First-principles data

DFT (PBEsol) run on LaAlO3 (space group P-6m2) finished: calculated smallest direct gap = 2.196 eV [experiment: LaAlO3 (R-3c): band gap = 5.6 eV (single crystal, optical measurement)]
PBE+D3(BJ) run on rock-salt BaSe finished: formation energy = -2.07 eV per atom [experiment: formation enthalpy = -89 kcal/mol, or -1.93 eV/atom (298.15 K)]
DFT (r2SCAN) run on AlB2-type MgB2 (space group P6/mmm), at 20 GPa finished: volume = 8.6 Å³ per atom [experiment: MgB2 (P6/mmm) at ambient pressure: volume = 9.68 Å³/atom (diffraction)]
DFT (PBEsol) run on TiCu (space group P3m1) finished: density of states within about 0.2 eV of the Fermi level = 1.008 states/eV per atom, mean Fermi velocity = 2.014 10⁵ m/s, elastic constant C11 = 96.65 GPa, elastic constant C12 = 108.6 GPa, elastic constant C13 = 131.0 GPa, elastic constant C33 = 190.6 GPa
GLLB-SC run on CdS (space group Cmc21) finished: hole mass (harmonic mean over directions) = 0.419 m_e [experiment: CdS (P63mc): hole mass = 0.8 m_e (300 K)]
DFT (PBEsol) run on GeSi3 (space group P-4m2) finished: elastic Debye temperature = 521.0 K
DFT (PBEsol) run on Cr3Mo (space group Fm-3m) finished: volume = 12.2 Å³ per atom
DFT (PBEsol) run on CaCu2 (space group I4/mmm) finished: elastic constant C13 = 38.98 GPa, elastic constant C33 = 108.8 GPa, elastic constant C44 = 29.35 GPa, Poisson's ratio (Hill average) = 0.310
DFT (PBEsol) run on chalcopyrite AgInTe2 finished: formation energy = -0.22 eV per atom [experiment: formation enthalpy = -115 kJ/mol (at 298 K, by electromotive force measurements)]
DFT (PBEsol) run on CuAu-ordered GaAlN2 (space group P-4m2) finished: volume = 10.9 Å³ per atom
DFT (PBEsol) run on cubic SrF2 (space group Fm-3m), at 3 GPa finished: lattice constant a = 5.685 Å, density = 4.540 g/cm³, mean distance to the nearest neighbour = 2.462 Å, shortest distance from F to its first shell of neighbours = 2.462 Å, longest distance from F to its first shell of neighbours = 2.462 Å, change in volume = -3.701 % [experiment: SrF2 (Fm-3m) at ambient pressure: a = 5.8 Å (300 K); SrF2 (fluorite, Fm-3m) at ambient pressure: density = 4.24 g/cm³]
revPBE run on B6As (space group R-3m) finished: calculated band gap = 2.70 eV [experiment: band gap = 3.47 eV (0 K, photoluminescence at 8-294 K)]